Simulation summary

quartz-type gallium(III) phosphate by HSE => theoretical least direct gap 6.78 eV, density 3.42 g/cm³, energy above competing phases 7 meV/atom [lab value: band gap 7.1 eV, density 3.567 g/cm³ (trigonal)]
MoV2O8 in #12 by HSE => theoretical least direct gap 1.81 eV